With DFT (PBEsol), we obtain for ScHf4AlN2 (P-6m2) a density of 10.38 g/cm³, a mean distance to the nearest neighbour of 2.432 Å, a lattice constant a of 3.186 Å, a lattice constant c of 14.81 Å and a mean distance from the Hf site to its 3 nearest neighbours of 2.228 Å.

Measurements on CdO (Fm-3m) find a density of 8.15 g/cm³ (rock-salt) and a = 4.695 Å (298 K). With DFT (PBE), we obtain for cadmium monoxide (CdO) (Fm-3m, No. 225) a density of 7.900 g/cm³, a mean distance to the nearest neighbour of 2.381 Å, a lattice constant a of 4.762 Å and a mean distance from the Cd site to its 6 nearest neighbours of 2.381 Å.

Experiment gives Co3N (hexagonal close-packed) a density of 7.92 g/cm³. With DFT (PBEsol), we obtain for Co3N (P6322) (remark: doubtful) a density of 8.588 g/cm³.

With DFT (PBEsol), we obtain for SnSi3O8 (Cmmm) a density of 5.128 g/cm³, a mean distance to the nearest neighbour of 1.814 Å, a lattice constant a of 6.058 Å, a lattice constant b of 6.229 Å, a lattice constant c of 5.679 Å and a mean distance from the Sn site to its 6 nearest neighbours of 2.005 Å.

With PBE+D3(BJ), we obtain for Ga2SeTe2 (R-3m, No. 166) a density of 6.486 g/cm³, a mean distance to the nearest neighbour of 2.737 Å, a lattice constant a of 3.967 Å, a lattice constant c of 26.69 Å and a mean distance from the Ga site to its 6 nearest neighbours of 2.770 Å.

With PBE+D3(BJ), we obtain for NbTiS4 (P-6m2) a density of 4.033 g/cm³, a mean distance to the nearest neighbour of 2.445 Å, a lattice constant a of 3.304 Å, a lattice constant c of 11.72 Å and a mean distance from the Ti site to its 6 nearest neighbours of 2.425 Å.

With DFT (PBEsol), we obtain for ordered Ge0.5Sn0.5TiO3 (P4/mmm, No. 123) a density of 5.493 g/cm³, a mean distance to the nearest neighbour of 2.084 Å, a lattice constant a of 3.869 Å, a lattice constant c of 7.734 Å and a mean distance from the Ge site to its 12 nearest neighbours of 2.712 Å.

Calculations on ordered CrS0.5Se0.5 (P4mm, No. 99) with rev-vdW-DF2 yield a density of 5.092 g/cm³, a mean distance to the nearest neighbour of 2.331 Å, a lattice constant a of 3.459 Å, a lattice constant c of 5.862 Å and a mean distance from the Cr site to its 8 nearest neighbours of 2.403 Å.

Calculations on TaNb4 (Fmmm) with DFT (PBE) yield a density of 10.12 g/cm³, a mean distance to the nearest neighbour of 2.863 Å, a lattice constant a of 3.309 Å, a lattice constant b of 4.691 Å, a lattice constant c of 23.36 Å and a mean distance from the Nb site to its 8 nearest neighbours of 2.867 Å.

As measured, AlRu (Pm-3m) has a density of 7.87 g/cm³ (CsCl type (B2), theoretical density) and a = 2.992 Å (diffraction). With DFT (PBE), we obtain for B2 AlRu a density of 7.853 g/cm³, a mean distance to the nearest neighbour of 2.601 Å, a lattice constant a of 3.003 Å and a mean distance from the Al site to its 8 nearest neighbours of 2.601 Å.

With DFT (PBEsol), we obtain for TiWNiCu (P4mm, No. 99) a density of 11.08 g/cm³, a mean distance to the nearest neighbour of 2.522 Å, a lattice constant a of 3.035 Å, a lattice constant c of 5.755 Å and a mean distance from the Ni site to its 14 nearest neighbours of 2.710 Å.

With DFT (PBEsol), we obtain for CuFe (P-6m2, No. 187) a density of 8.848 g/cm³, a mean distance to the nearest neighbour of 2.473 Å, a lattice constant a of 2.473 Å, a lattice constant c of 4.230 Å and a mean distance from the Cu site to its 12 nearest neighbours of 2.513 Å.

Calculations on SrSnNbTiO6 (F-43m, No. 216) ((001) plane strained biaxially by +1.5%) with DFT (PBE) yield a density of 5.610 g/cm³, a mean distance to the nearest neighbour of 2.170 Å, a shortest distance from Sn to its first shell of neighbours of 2.840 Å, a longest distance from Sn to its first shell of neighbours of 2.875 Å and a strain normal to the (001) plane of -0.940 %.

Calculations on VTaO4 (P-4m2) with DFT (PBE) yield a density of 8.014 g/cm³, a mean distance to the nearest neighbour of 1.988 Å, a lattice constant a of 3.459 Å, a lattice constant c of 5.124 Å and a mean distance from the V site to its 4 nearest neighbours of 2.008 Å.

Measurements on unstrained CoSi2 (fluorite, Fm-3m) find a density of 4.94 g/cm³ (pycnometry). Calculations on CaF2-type cobalt disilicide ((001) plane strained biaxially by +0.8%) with DFT (PBEsol) yield a density of 5.064 g/cm³, a mean distance to the nearest neighbour of 2.306 Å, a shortest distance from Co to its first shell of neighbours of 2.306 Å, a longest distance from Co to its first shell of neighbours of 2.306 Å and a strain normal to the (001) plane of -0.930 %.

Calculations on ScGaO3 (R-3, No. 148) with DFT (PBEsol) yield a density of 5.059 g/cm³, a mean distance to the nearest neighbour of 1.988 Å, a lattice constant a of 5.165 Å and a lattice constant c of 27.73 Å.